Benchmark for PrVO4 (I41/amd)

Density: calculated: DFT-HSE06 4.79 g/cm³; r2SCAN+U 4.77 g/cm³; DFT-r2SCAN 4.77 g/cm³; r2SCAN+rVV10 4.82 g/cm³ | expt.: 4820 kg/m³, or 4.82 g/cm³
Lattice constant a: calculated: PBE+U 7.484 Å | expt.: 7.367 Å (zircon); 7.37 Å (powder XRD); 7.363 Å (powder)
Highest zone-center phonon (calculated without LO-TO splitting): calculated: DFT-r2SCAN 894 cm⁻¹ | expt.: 869 cm⁻¹ (Raman)